Q: What does LDA give for Ca3Cr2Si3O12 (space group Ia-3d)?
A: The spin moment of Cr is 2.31 μB.

Q: What does HSE06 give for cubic calcium titanium trioxide (space group Pm3̄m, cubic)?
A: The volume is 11.3 Å³ per atom.
Measurements on CaTiO3 (Pnma) find a volume of 11.18 Å³/atom (diffraction).

Q: What does HSE06 give for holmium(III) nitride (HoN) (space group Fm3̄m, cubic) (structure relaxed at the r²SCAN level) (remark: 4f levels left out)?
A: The calculated band gap is 0.89 eV.
Measurements on HoN (Fm-3m) find a smallest direct gap of 1.48 eV (film, optical spectroscopy).

Task: estimate the rev-vdW-DF2 result for palladium monoselenide (PdSe) (space group P4₂/mbc, tetragonal).
Answer: calculated band gap 0.13 eV
When PdSe (P42/m) is measured, the band gap is 0.2 eV (thermal gap).

Q: What does PBE give for tantalum germanide (Ta₅Ge₃) (space group I4/mcm, tetragonal)?
A: The lattice constant a is 6.665 Å and the lattice constant c is 12.102 Å.
As measured, it has a = 6.599, c = 12.01 Å (α).

Q: What does PBEsol give for LaCu2 (space group P6/mmm)?
A: The volume is 19.8 Å³ per atom.
In experiments on it, the volume is 20.76 Å³/atom (diffraction).

Task: estimate the LC-ωPBE result for inverse spinel diiron nickel tetraoxide (space group Imma, orthorhombic) (using the r2SCAN+U-optimized structure).
Answer: calculated band gap 7.82 eV

Task: estimate the B3LYP result for strontium boride (SrB₆) (space group Pm3̄m, cubic).
Answer: calculated band gap 1.01 eV
In experiments on it, the band gap is 1.0 eV (cubic hexaboride (CaB6 type), 20 K, ARPES).

Task: estimate the HSEsol result for pyrochlore yttrium dititanate (remark: without LO-TO splitting).
Answer: top optical phonon 816 cm⁻¹

Task: estimate the HSE06+D3 result for Li2O (space group Fm-3m).
Answer: calculated band gap 6.83 eV
As measured, Li2O (Fm-3m) has a band gap of 8.0 eV.

Q: What does HSE06+D3 give for Cs₂In₂(Te₄O₁₀)(TeO₃)₂ (space group P1̄, triclinic)?
A: The energy of formation is -1.31 eV per atom.

Task: estimate the vdW-DF2 result for thallium tantalum sulfide (Tl₄Ta₂S₁₁) (space group P1̄, triclinic).
Answer: volume 29.5 Å³ per atom
In the lab, Tl4Ta2S11 (P-1) shows a volume of 25.74 Å³/atom (diffraction).